- cubic strontium chloride, (111) surface plane, 12.0 Å film: PW91 (remark: doubtful: it includes the strain energy of another functional's geometry) surface energy per unit area 0.1 J m⁻²
- WMo2C3 in P-6m2, neutral N interstitial, 24-atom cell: optB88-vdW density of states N(E) averaged over approximately EF ± 0.4 eV 0.193 states/eV per atom
- tetragonal tungsten disilicide, (001) surface plane, 15.6 Å film: r²SCAN density of states N(E) averaged over approximately EF ± 0.2 eV 0.256 states/eV per atom
- Hf3SiO8 in Immm: r²SCAN CBM effective mass 0.88 m_e
- rock-salt ScN in Fm-3m: HSE06 theoretical energy band gap 0.9 eV [measured: band gap = 1.2 eV (rock salt, ARPES)]
- ZrNb3C2N2 in P3m1, (11-20) surface plane, 6.1 Å film: r²SCAN density of states N(E) averaged over approximately EF ± 0.2 eV 0.450 states/eV per atom
- HfZrSe2Te2 in P2/m: r2SCAN+D3(BJ) mean spacing of neighbouring layers 6.571 Å
- ordered Ge0.0625Si0.9375 in Cm, aluminum replacing silicon (Al_Si) (site 3 of 15), 1 in 45: WC (remark: doubtful: it includes the strain energy of another functional's geometry) substitutional energy 0.6 eV
- Ti3CN2 in P-3m1, neutral missing titanium atom (v_Ti) (next to 6 N), 24-atom cell, from the pure elements: GGA-PBEsol defect formation enthalpy ΔHf 4.5 eV
- Pb3CdSe2Te2 in R-3m, neutral lead antisite on the cadmium site (Pb_Cd), 32-atom cell: GGA-PBEsol average nearest-neighbor outward relaxation at the defect site 0.123 Å, maximum host-atom displacement Δr_max 0.125 Å
- Si4H, 2D sheet, with F for the outermost H: optB86b-vdW ionization potential (IP) 6.8 eV
- Ga3AlP3As in R3m, (11-20) surface plane, 9.7 Å film: GGA-PBEsol surface energy per unit area 0.8 J m⁻²